DFT results

1. NdCu3S3 (No. 162): HSE bulk modulus in HSE06 75 GPa, shear modulus in HSE06 36 GPa, Young's modulus in HSE06 93 GPa
2. LaZn3Si (I4mm), (112) surface: GGA-PBEsol surface energy 1.23 J/m2
3. CuPt-ordered GaAlAs2: GGA-PBEsol volume 22.8 Å³/atom
4. Th2Ge3 (No. 69), no spin: r²SCAN density 9.29 g/cm³, cohesive energy 5.45 eV/atom, states at Fermi level 0.298 per eV per atom
5. spinel zinc gallate (No. 227), neutral Va_O defect: GGA-PBEsol change of the net moment by a vacancy 0.00 μB
6. pyroxene-type BiGaO3, against: water: G0W0 from r²SCAN theoretical band gap by G0W0 3.48 eV
7. LaTiGe (No. 129): r²SCAN formation energy -0.73 eV/atom
8. spinel zinc indate: an optimally tuned hybrid (PBE-based) tuned share of exact exchange at short range 23.2 %, spread of the Wannier function that it's tuned on 1.41 Å²
9. HoMnO4 (100) (No. 141): HSE06, as a correction to r²SCAN+rVV10 (remark: 4f levels left out) ionisation energy by HSE06 7.92 eV, electron affinity by HSE06 4.82 eV
10. Fe5Ga3Ge2 (112) (No. 63): r²SCAN surface energy 1.52 J/m2
11. Sr2Pt7Ga12 (No. 174), O_i defect: r²SCAN binding energy of one added O atom 2.21 eV, volume that one added O atom takes up 11.9 Å³, change of the cell's net moment with one O atom added 0.00 μB
12. BaTbAgTe3 (No. 63): r²SCANh formation energy -1.55 eV/atom
13. CdAsO2Cl (P21/m): r²SCAN+rVV10 formation energy -1.36 eV/atom
14. Ti5Sb (No. 65): r²SCAN density 5.61 g/cm³, energy above competing phases 29 meV/atom, cohesive energy 4.59 eV/atom, states at Fermi level 0.89 per eV per atom
15. Li5SnP3 (C2/c): r²SCAN bulk modulus 41 GPa
16. Cu8In4Al4Te15Se (No. 1): HSEsol volume 27.7 Å³/atom
17. Zn12Ti23SnO60 (No. 8): r²SCAN volume 13.3 Å³/atom
18. ZrTi2Ge (No. 63): r²SCAN density 5.97 g/cm³, energy above competing phases 4 meV/atom, cohesive energy 5.34 eV/atom, states at Fermi level 0.68 per eV per atom
19. ZnZr6N4 (No. 63): r²SCAN shear modulus 110 GPa, Young's modulus 277 GPa
20. Pt2CuH2 (I4/mmm): r²SCAN volume 9.8 Å³/atom
21. Sc3ZrO (No. 221): GGA-PBEsol density 4.52 g/cm³, energy above competing phases 93 meV/atom, states at Fermi level 1.31 per eV per atom
22. MnRh4 (No. 87), neutral Va_Rh defect: r²SCAN change of the net moment by a vacancy 0.12 μB
23. Zr5Sn3C (No. 193), pH: 7: a Pourbaix diagram (r²SCAN, with tabulated energies of ions and oxides) driving force to decompose in water at pH 7 and 0 V 2.71 eV per atom, share of its atoms other than O and H that dissolve or leave as gas at pH 7 and 0 V 11 %, volume of the solids with oxygen that it turns into at pH 7 and 0 V, over its own 1.6
24. Cs2K4Zn2O5 (No. 136): r²SCAN magnetic moment 0.00 μB/atom